HLE17 gives La<sub>2</sub>FeAlO<sub>6</sub> (I4/m) (+3% biaxial strain in the (001) plane, other dimensions held) (remark: not the ground state) a magnetization M of 0.50 μB/atom.
GAM gives Ti<sub>2</sub>PtS<sub>2</sub>Se<sub>4</sub> (P3m1) (remark: doubtful: it includes the strain energy of another functional's geometry) a formation enthalpy of -0.49 eV per atom.
r2SCAN gives Ni<sub>3</sub>Sn<sub>4</sub> (C2/m) (+3.6% shear strain between [010] and [100]) a min. optical phonon freq. at Γ (imag. as negative) of 96.57 cm⁻¹.
rev-vdW-DF2 gives β-GaS (P63/mmc) (-2.25% uniaxial strain along [0001]) a total energy per atom referenced to zero strain of 1.574 meV/atom and a σ<sub>uniaxial</sub> (tensile > 0) of -0.817 GPa.
r2SCAN predicts that V<sub>6</sub>Mo<sub>3</sub>Ti<sub>2</sub>Cr (Immm) has a mass density of 7.229 g/cm^3, an average nearest-neighbour interatomic distance of 2.580 Å, a cell parameter a of 4.303 Å, a b of 6.136 Å, a c of 12.90 Å and an average nearest-neighbor distance around Cr (CN = 8) of 2.559 Å.
MS1 gives HfZr<sub>2</sub>S<sub>2</sub>Se<sub>4</sub> (P3m1) (at 3 GPa) a theoretical electronic band gap of 0.43 eV.
As measured, Na3AlP2 (Ibam) has a volume of 22.63 Å³/atom (diffraction). r2SCAN+D3(BJ)-ATM gives Na<sub>3</sub>AlP<sub>2</sub> (Ibam) an average volume per atom of 21.7 A^3/atom.
rVV10 gives GeHf<sub>3</sub>C<sub>3</sub>Sn (Pmm2) a min. optical phonon freq. at Γ (imag. as negative) of 34.69 cm⁻¹.
PET-OMat-S (machine-learned potential) gives HfNiTi<sub>2</sub>Si<sub>4</sub> (Pm) a formation enthalpy of -0.51 eV per atom.
DD-RSH-CAM gives Sr<sub>4</sub>HfGe<sub>3</sub>O<sub>12</sub> (P-1) a theoretical electronic band gap of 5.58 eV.
r2SCAN gives BaPb<sub>2</sub>Br<sub>5</sub>Cl (Cm) a mass density of 4.992 g/cm^3, an average nearest-neighbour interatomic distance of 3.043 Å, a cell parameter a of 18.01 Å, a b of 4.802 Å, a c of 7.642 Å and a conventional unit cell angle β of 96.59 deg.
r2SCAN gives TaTi2C3 (P-6m2) an average volume per atom of 11.0 A^3/atom.
PET-OMat-S (machine-learned potential) predicts that Cu3Au-type Pt<sub>3</sub>In has a min. optical phonon freq. at Γ (imag. as negative) of 93.81 cm⁻¹.
PBEsol predicts that LaMg<sub>2</sub>Cu<sub>2</sub> (I4/mmm) has an average volume per atom of 20.4 A^3/atom.
PBEsol gives HfZrRh<sub>2</sub>Sb<sub>2</sub> (R3m) a m<sub>e</sub>* of 1.58 mₑ.
vdW-DF-cx gives V<sub>2</sub>Pt<sub>3</sub>Pd (Pmm2) a formation enthalpy of -0.52 eV per atom.
HSE06 gives Gd<sub>3</sub>GaO<sub>6</sub> (R3) a formation enthalpy of -3.04 eV per atom.
Measurements on SrC2 (tetragonal, I4/mmm) find a formation enthalpy of -84.5 kJ/mol (298 K). r2SCAN+rVV10 predicts that strontium dicarbide (P4<sub>2</sub>/mnm) has a formation enthalpy of -0.12 eV per atom.
optB86b-vdW gives MgZrAuAg (F-43m) a formation enthalpy of -0.42 eV per atom.
HSE06 predicts that Ca<sub>2</sub>HfSnO<sub>6</sub> (C2/m) (on the lattice of Sr2HfSnO6) has a theoretical smallest direct gap of 5.419 eV.
r2SCAN0 predicts that BeZnTe<sub>2</sub> (R3m) (+2.4% biaxial strain in the (0001) plane, other dimensions held) has a theoretical electronic band gap of 3.65 eV.
r2SCAN predicts that YTiNbIr<sub>2</sub> (I-4m2) has a ρ<sub>ab</sub> (phonon-limited, 300 K) of 23.67 μΩ·cm, a c-axis ρ<sub>e</sub>-ph at 300 K of 34.65 μΩ·cm, a λ<sub>ep</sub> of 0.328 and an electron MFP at 300 K of 6.042 nm.
PBEsol gives BeInAlTeSe<sub>3</sub> (P1) (at 1.5 GPa) (remark: without LO-TO splitting) a maximum zone-center phonon frequency (no LO-TO splitting) of 492 cm⁻¹.
LC-ωPBE predicts that Ca<sub>2</sub>GeTe<sub>2</sub>F<sub>2</sub> (P-4m2) has an average volume per atom of 23.4 A^3/atom.